Simulation summary

Within r2SCAN+SOC, BaSrZn₂SiAl (space group P3m1, #156) is found to have an energy of formation of -0.35 eV per atom. Within LDA, ω-Fe is found to have a net moment of 2.36 μB per atom. In the lab, Fe (bcc, Im-3m) shows a saturation moment per atom of 2.2 μB. Within r2SCAN, PtBa₃O₄ (space group I4/mmm, #139) is found to have a lowest optical phonon at the zone centre (negative if imaginary) of 22.55 cm⁻¹. In₂BP₃ (space group I4̄m2, #119) (uniaxial strain ∥ [001]: +3%) was studied in r2SCAN, where its volume equals 20.6 Å³ per atom. Within PBEsol, AuLuSi (space group P6₃/mmc, #194) is found to have an elastic constant C44 of 52.56 GPa, a Drude plasma energy (mean over directions) of 3.963 eV, a Drude plasma energy (in the basal plane) of 3.634 eV, a Drude plasma energy (along c) of 4.551 eV, a resistivity times mean free path, ρλ (mean over directions) of 18.69 10⁻¹⁶ Ω m² and a resistivity times mean free path, ρλ (in the basal plane) of 27.62 10⁻¹⁶ Ω m². Within RS-DDH+SOC, CaKI₃ (space group R3̄, #148) is found to have a calculated band gap of 6.03 eV. Within vdW-DF2, NiSi2 (space group Fm-3m) (+3% uniaxial strain along [110]) (remark: without LO-TO splitting) is found to have a top optical phonon of 279 cm⁻¹. Ba2CuZnAl2 (space group P-6m2) was studied in r2SCAN, where its density equals 4.376 g/cm³, its mean distance to the nearest neighbour equals 2.884 Å, its lattice constant a equals 4.375 Å, its lattice constant c equals 10.48 Å and its mean distance from the Al site to its 3 nearest neighbours equals 2.526 Å.